[MS-PBEl] TiNbMoGa [Cmm2]: mean density of states in a window of roughly ±0.4 eV centred on E_F = 0.507 states/eV per atom
[optB88-vdW] YTa3Al8 [R3m]: mean density of states in a window of roughly ±0.4 eV centred on E_F = 0.485 states/eV per atom
[optPBE-vdW] tetragonal V2NbRu [P4/mmm, tetragonal]: mean density of states in a window of roughly ±0.4 eV centred on E_F = 0.735 states/eV per atom
[r²SCAN] Sn4Pb2SiC [I-4]: mean density of states in a window of roughly ±0.4 eV centred on E_F = 0.160 states/eV per atom, maximum zone-centre vibrational frequency of the computational cell = 508.9 cm⁻¹, excess enthalpy over a mechanical mixture of I-42d Sn2PbSi and I-42d Sn2PbC = 1.143 meV atom⁻¹
[r²SCAN] orthorhombic ordered Ta3Te1.5S0.5 [Amm2, orthorhombic]: mean density of states in a window of roughly ±0.4 eV centred on E_F = 0.530 states/eV per atom
[r²SCAN] orthorhombic Ca2Ru4Ge2AsP [Amm2, orthorhombic]: mean density of states in a window of roughly ±0.4 eV centred on E_F = 0.437 states/eV per atom, maximum zone-centre vibrational frequency of the computational cell = 380.4 cm⁻¹, excess enthalpy over a mechanical mixture of I4mm CaRu2GeAs and I4mm CaRu2GeP = 0.038 meV atom⁻¹
[HSE] orthorhombic La3Ni2 [Fmmm, orthorhombic]: mean density of states in a window of roughly ±0.4 eV centred on E_F = 0.856 states/eV per atom
[SG4] monoclinic TaW2C2 [C2/m, monoclinic]: mean density of states in a window of roughly ±0.4 eV centred on E_F = 0.389 states/eV per atom
[SG4] Ti3Ta3C4N2 [P4mm]: mean density of states in a window of roughly ±0.4 eV centred on E_F = 0.345 states/eV per atom
[r²SCAN] orthorhombic RuRhAu2 [F222, orthorhombic]: mean density of states in a window of roughly ±0.4 eV centred on E_F = 1.272 states/eV per atom, maximum zone-centre vibrational frequency of the computational cell = 200.2 cm⁻¹, excess enthalpy over a mechanical mixture of I41/amd RhAu and I41/amd RuAu = 44.34 meV atom⁻¹
[GGA-PBEsol] CrAl2ScN [P4/mmm], on the lattice of CrFe2ScN: mean density of states in a window of roughly ±0.4 eV centred on E_F = 0.635 states/eV per atom, maximum zone-centre vibrational frequency of the computational cell = 759.2 cm⁻¹, maximum local spin moment = 0.000 μ_B
[r2SCAN+D3(BJ)] tetragonal Mg8Cu2AlZn [P422, tetragonal], ε_[001] = +1%, uniaxial: mean density of states in a window of roughly ±0.4 eV centred on E_F = 0.334 states/eV per atom
[GGA-PBEsol] Zn3HgSn8 [Pm-3m] (remark: doubtful): mean density of states in a window of roughly ±0.4 eV centred on E_F = 0.334 states/eV per atom
[PBEsol+SOC] CeCuAl3 [Fmm2]: mean density of states in a window of roughly ±0.4 eV centred on E_F = 1.931 states/eV per atom, maximum local spin moment = 0.465 μ_B, max. abs. orbital moment on a single atom = 0.528 μ_B [measured: CeCuAl3 (I4mm): ordered moment = 0.28 μB (for Ce, the largest in an amplitude-modulated structure, below 2.7 K, by neutron diffraction, on a single crystal)]
[LDA] orthorhombic ScCoPtAg [Pmmm, orthorhombic]: mean density of states in a window of roughly ±0.4 eV centred on E_F = 0.894 states/eV per atom, spin polarization near the Fermi level = -66.24 %, maximum local spin moment = 0.831 μ_B
[r²SCAN] InAu2Bi [P1] (remark: doubtful: the cell's symmetry or starting geometry may have kept it from a lower structure): mean density of states in a window of roughly ±0.4 eV centred on E_F = 0.373 states/eV per atom, maximum zone-centre vibrational frequency of the computational cell = 116.2 cm⁻¹